Benchmark for Bi4(P2Se6)3 (P-1)

Volume. Calculations give 26.56 Å³/atom with r²SCAN+rVV10. Experiment gives 26.32 Å³/atom (293 K, diffraction).